When V8CrMo3 [C2/m] (+0.5% biaxial strain in the (100) plane) is calculated with SCAN+rVV10, the electronic density of states near the Fermi level (within about 0.4 eV) is 1.140 states/eV per atom.

When trigonal Li$_{2}$PbF$_{6}$ [P$\bar{3}$1m, No. 162] is calculated with SevenNet-0 (machine-learned potential), the B$_{0}$ is 41 GPa.

When MgSn2PbTe4 [P2/m] is calculated with HSE06 hybrid DFT (remark: doubtful: the gap is so narrow that the bands may be inverted), the hole effective mass (harmonic mean over directions) is 0.065 mₑ.

When tetragonal Mg$_{5}$PrLu$_{2}$ [I4/mmm, No. 139] is calculated with PET-OMat-S (machine-learned potential), the formation energy per atom is -0.06 eV/atom.

When monoclinic Ta$_{2}$O$_{5}$ [C2/m, No. 12] (uniaxially strained by +1.6% along [001]) is calculated with PET-OMat-S (machine-learned potential), the volume per atom is 18.8 Å³ per atom. When unstrained Ta2O5 (Pmmm) is measured, the volume is 12.73 Å³/atom (diffraction).

When hexagonal TiRuAs [P$\bar{6}$2m, No. 189] is calculated with PET-OMat-S (machine-learned potential), the elastic stiffness constant C$_{44}$ is 60.74 GPa, the Poisson's ratio (Voigt–Reuss–Hill average) is 0.331, the aggregate compressional wave velocity V$_{P}$ is 5.867 km/s, the speed of sound (shear waves, polycrystal) is 2.949 km/s and the θ$_{D}$^el is 397.9 K.

When cubic RuPd$_{3}$ [Pm$\bar{3}$m, No. 221] is calculated with r2SCAN meta-GGA, the formation energy per atom is 0.23 eV/atom.

When CdZn4O5 [I4/mmm] (+1% biaxial strain in the (001) plane) is calculated with MACE-MPA-0 (machine-learned potential), the E(ε) − E(0) is 1.104 meV per atom and the avg. in-plane stress (+ = tension) is 1.567 GPa.